In experiments on SiS2 (Ibam), the formation enthalpy is -0.88 eV/atom (298 K, thermochemical tables).
Task: estimate the HSE06+D3 result for CdI2-type silicon disulfide.
Answer: E_f -0.7 eV atom⁻¹

In the lab, YVO4 (I41/amd) shows a thermal conductivity of 8.9 W/(m K) (in the basal plane, 295 K, quasi-one-dimensional flash method) and a thermal conductivity of 12.1 W/(m K) (along c, 295 K, quasi-one-dimensional flash method).
Task: estimate the r2SCAN result for wakefieldite (yttrium orthovanadate).
Answer: lattice thermal conductivity along the a axis at room temperature from the Boltzmann transport equation with r2SCAN 8.09 W/mK, lattice thermal cond. κ_latt ∥ b (T = 300 K, r2SCAN, Boltzmann eq.) 8.09 W/mK, c-axis phonon thermal conductivity κph at room temperature (Boltzmann transport equation, r²SCAN meta-GGA) 11.51 W/mK, r2SCAN BTE mean free path Λ50 at 50% thermal conductivity accumulation at room temperature 23.9 nm, isotopically pure average lattice thermal conductivity at room temperature (r2SCAN, BTE) 9.24 W/mK and τ_4ph⁻¹/τ_tot⁻¹ for heat-carrying modes (r2SCAN-BTE, T = 300 K) 8.1 %

Task: estimate the r2SCAN result for barium metaniobate (No. 51).
Answer: electronic part of the relative permittivity at the r²SCAN level 5.25

Task: estimate the r²SCAN+U result for the (110) face of Fe2O9S2 (No. 12).
Answer: surface energy 0.6 J/m2

Task: estimate the r2SCAN result for Zr2Se3 (No. 12).
Answer: root mean square Fermi velocity 4.90 10⁵ m/s

Task: estimate the r²SCAN+rVV10 result for RbSnTe3 (P-1).
Answer: rigidity modulus 6 GPa and elastic modulus (E) 16 GPa

Q: What does rev-vdW-DF2 give for BiSbTe3 (No. 160)?
A: The E_f is -0.2 eV atom⁻¹.

Q: What does DD-r²SCANH give for TbLi3P2 (No. 164) (remark: 4f levels left out)?
A: The calculated VBM–CBM gap is 0.9 eV.

Task: estimate the r2SCAN result for In2Bi5O12 (No. 12).
Answer: cell volume per atom 14 Å³ per atom

Q: What does r²SCAN+U give for Nb2Ti3Ni3Li4O16 (No. 1)?
A: The bulk modulus B0 is 117 GPa.

Q: What does r²SCAN, from the Fermi surface give for InAgLi2 (No. 216)?
A: The ⟨ωp⟩ is 7.56 eV.

Task: estimate the HSE06 result for EuB2S4 (No. 14) (temperature: 300).
Answer: fraction of the scattering of heat-carrying phonons arising from four-phonon (4ph) processes in an HSE06 Boltzmann transport calculation at room temperature 9.0 % and mean free path above which phonons carry half of the heat at room temperature (Boltzmann transport, HSE06) 15.5 nm

Task: estimate the r2SCAN result for PbGeO4 (I-4).
Answer: E_f -1.2 eV atom⁻¹

Q: What does r2SCAN give for Er3TlS (Pnma)?
A: The cell volume per atom is 25 Å³ per atom.

Q: What does r²SCAN, of the electrons alone, at long wavelengths give for sodium tetracyanoborate (No. 227)?
A: The double refraction is 0.000 and the index of refraction (n) is 1.374.

Task: estimate the rev-vdW-DF2 result for GaZnBa3 (No. 38).
Answer: E_f -0.2 eV atom⁻¹